Simulation summary

## Sc-Ni-Pt-Au compound ScNi2Pt2Au (space group #44)
rev-vdW-DF2 results
density of states within about 0.2 eV of the Fermi energy: 0.816 states/eV per atom

## DyCuOSe (space group #129)
mBEEF results
density of states within about 0.2 eV of the Fermi energy: 0.822 states/eV per atom
spin polarization near EF: -85.09 %
maximum site-projected spin moment: 4.575 Bohr magnetons

## ytterbium nickel oxide (YbNi2O4) (space group #12)
PET-OMat-S (machine-learned potential) results
bulk modulus B: 147 GPa

## C13H17Br2N5O2Pt (space group #2)
BEEF-vdW results
remark: doubtful: it includes the strain energy of another functional's geometry
ΔHf: -0.18 eV atom⁻¹

## Y-Li-Ga compound YLiGa (space group #12)
DFT-r2SCAN results
density: 4.417 g cm⁻³
average nearest-neighbour interatomic distance: 2.731 angstrom
a: 9.490 angstrom
length of lattice vector c: 7.239 angstrom
β (conventional cell): 130.7 °
average nearest-neighbor distance at the 10-coordinate Li site: 3.034 angstrom

## C14H22Cl2Cu2N4O2 (space group #2)
r2SCAN+D3(BJ) results
atomic volume: 9.3 Å^3/atom
measured: volume 9.98 Å³/atom (293 K, diffraction)

## MnC18N5H16O4 (space group P-1)
r2SCAN+SOC results
remark: doubtful
me*: 2.97 mₑ

## HgCd6S3Se4 (space group R3m)
DFT-PBEsol results
ΔHf: -0.42 eV atom⁻¹

## Sr2Au2PAs (space group P-6m2), +1.2% uniaxial strain along [11-20]
DFT-r2SCAN results
atomic volume: 24.1 Å^3/atom

## NaAc2FeSe6 (space group Fm-3m)
DFT-r2SCAN results
atomic volume: 25.1 Å^3/atom

## ordered Ga0.75Al0.25P0.25Sb0.75 (space group #160), +1% isotropic strain within the (0001) plane
DFT-r2SCAN results
out-of-plane strain ε⊥ for the (0001) orientation: -0.475 %

## Pb3SnMgTe5 (space group R3m), -3% uniaxial strain along [11-20]
DFT-r2SCAN results
me*: 0.24 mₑ

## Nb-Ta compound Nb11Ta (space group #65)
OFR2 results
density of states within about 0.4 eV of the Fermi energy: 1.440 states/eV per atom

## Fe-Ni compound Fe3Ni2 (space group #164)
DFT-PBEsol results
density of states within about 0.2 eV of the Fermi energy: 1.021 states/eV per atom
spin polarization near EF: -79.83 %
maximum site-projected spin moment: 2.747 Bohr magnetons
measured: Fe0.6Ni0.4 (alloy, Fm-3m): ordered moment 2.44 μB (polycrystal, for Fe, 298 K, disordered, neutron scattering)

## cesium aluminum sulfide (CsAlS2) (space group #15), same cell size and shape as CsAlSe2
DFT-HSE06 results
Debye characteristic temperature from elastic data: 136.3 K

## ordered Sn0.25Si0.75O2 (space group #5), +3% isotropic strain within the (001) plane
DFT-PBEsol results
me*: 0.80 mₑ